r²SCAN+rVV10 predicts that C<sub>2</sub>H<sub>9</sub>N<sub>9</sub>O (No. 2) has an average volume per atom of 8.1 Å3/atom.
Experiment gives Na3AsS3 (P213) a volume of 22.45 Å³/atom (diffraction). r2SCAN predicts that Na3AsS3 (P213) has an average volume per atom of 22.2 Å3/atom.
r2SCAN gives Al<sub>2</sub>MnTi (No. 123) an average volume per atom of 15.2 Å3/atom.
r2SCAN predicts that K2MnH5 (P4/mmm) has an average volume per atom of 16.1 Å3/atom.
r2SCAN predicts that Co<sub>3</sub>La<sub>2</sub>Si (No. 166) has an average volume per atom of 16.6 Å3/atom.
r2SCAN predicts that Ni<sub>7</sub>Cr (No. 187) has an average volume per atom of 10.9 Å3/atom.
r2SCAN predicts that Al<sub>5</sub>Ag (No. 47) has an average volume per atom of 16.2 Å3/atom.
r2SCAN predicts that ordered Ba<sub>0.8125</sub>Sr<sub>0.1875</sub> (No. 38) has an average volume per atom of 65.0 Å3/atom.
r²SCAN+U predicts that V<sub>2</sub>MnMgO<sub>6</sub> (No. 8) has an average volume per atom of 14.4 Å3/atom.
r2SCAN predicts that ordered Ca<sub>3</sub>Mg<sub>1.5</sub>Zn<sub>0.5</sub> (No. 11) has an average volume per atom of 32.1 Å3/atom.
r²SCAN+rVV10 predicts that Tb<sub>3</sub>PmLi<sub>4</sub>Te<sub>8</sub> (No. 166) has an average volume per atom of 28.8 Å3/atom.
r2SCAN gives PdTi<sub>2</sub>As<sub>2</sub> (No. 194) an average volume per atom of 16.9 Å3/atom.
r2SCAN predicts that Sn<sub>2</sub>Al<sub>2</sub>Sr (No. 139) has an average volume per atom of 26.9 Å3/atom.
r2SCAN predicts that La3Pt2Zn2Ge4 (Immm) has an average volume per atom of 21.4 Å3/atom.
r2SCAN gives Pt<sub>8</sub>V<sub>2</sub>Ta (No. 12) an average volume per atom of 15.1 Å3/atom.
r2SCAN predicts that Al<sub>2</sub>Au<sub>3</sub>Ti<sub>4</sub> (No. 12) has an average volume per atom of 16.6 Å3/atom.
r2SCAN gives V<sub>2</sub>HfH<sub>4</sub> (No. 88) an average volume per atom of 8.1 Å3/atom.
r²SCAN+rVV10 predicts that NiCe<sub>6</sub>Br<sub>10</sub> (No. 2) has an average volume per atom of 33.9 Å3/atom.
r2SCAN predicts that Pt<sub>2</sub>Ba<sub>7</sub>Na<sub>3</sub> (No. 65) has an average volume per atom of 50.8 Å3/atom.
r²SCAN+rVV10 gives Pb<sub>2</sub>CaCl<sub>6</sub> (No. 136) an average volume per atom of 31.3 Å3/atom.
r2SCAN gives PtRhFe<sub>6</sub> (No. 123) an average volume per atom of 12.8 Å3/atom.
r2SCAN predicts that La3Ni3Al2 (Pnma) has an average volume per atom of 21.8 Å3/atom.
r2SCAN predicts that Zr<sub>6</sub>SiTe<sub>2</sub> (No. 189) has an average volume per atom of 21.6 Å3/atom.
r2SCAN predicts that InHf<sub>4</sub>C<sub>2</sub>P (No. 187) has an average volume per atom of 16.4 Å3/atom.